Calculated properties

HSE06@PBE gives gallium(III) sulfide (Ga₂S₃) [Imm2] (under 2 GPa) a theoretical bandgap energy of 2.80 eV. In experiments on Ga2S3 (Cc) at ambient pressure, the band gap is 3.4 eV.
LDA gives HfZrSnS₆ [P3m1] (-2% (0001) biaxial strain) a theoretical bandgap energy of 0.54 eV.
PBE0 predicts that AgScS2 [R3m] has a theoretical bandgap energy of 2.98 eV.
PBEsol gives a sheet of MoS2 a theoretical bandgap energy of 1.81 eV.
RPBE gives ordered Ba₀.₅Ca₀.₅PbO₃ [P4/mmm] a theoretical bandgap energy of 0.00 eV.
HSE06@PBE predicts that GaAlAs2 [P3m1] has a theoretical bandgap energy of 1.25 eV.
GW (G0W0 from PBE) gives ZrPtGe [F4̄3m] a theoretical bandgap energy of 1.52 eV.
vdW-DF2 predicts that Ba2BiTaO6 [R-3] (+2% uniaxial strain along [1-100], other dimensions held) (remark: doubtful: the cells may differ in a second way, such as a distortion that only some of them made, so their differences needn't come from the stated change) has a theoretical bandgap energy of 2.58 eV. Experimentally, Ba2BiTaO6 (R-3) has a band gap of 3.2 eV (film, 40 nm, optical absorption).
r2SCAN gives Sc₂V₂NiCu [P4/mmm] a theoretical bandgap energy of 0.00 eV.
r2SCAN predicts that CaZn₃O₄ [R3m] has a theoretical bandgap energy of 1.47 eV.
LDA predicts that tetragonal magnesium fluoride (ε_[100] = -1.5%, uniaxial) has a theoretical bandgap energy of 6.77 eV. When unstrained MgF2 (P42/mnm) is measured, the optical gap is 11.8 eV (single crystal, approximate one-photon absorption edge).
GW (G0W0 from PBE) gives ZrCl4 [P2/c] (at 3 GPa) a theoretical bandgap energy of 5.33 eV.
HSE06@PBE predicts that Cd₃Ga₂SnO₈ [Cm] (+2.4% (001) biaxial strain) has a theoretical bandgap energy of 2.01 eV.
PBEsol predicts that ordered Hf₀.₅Zr₀.₂₅Ti₀.₂₅O₂ [Pmm2] has a theoretical bandgap energy of 2.33 eV.
r2SCAN predicts that Mg4GeSiO8 [F-43m] has a theoretical bandgap energy of 4.82 eV.
PBE gives MoSi₄C₅ [P3m1] (ε_[112̄0] = +1.6%, uniaxial) a theoretical bandgap energy of 0.00 eV.